SrSnP (P4/nmm), (100) surface, 10.8 Å film by r2SCAN (remark: doubtful: it includes the strain energy of another functional's geometry) → E_surf 0.75 J m⁻²
NbRu2Al (Fm-3m) by SevenNet-l3i5 (machine-learned potential) → volume per atom 15.0 Å^3/atom [experiment: volume 14.43 Å³/atom (diffraction)]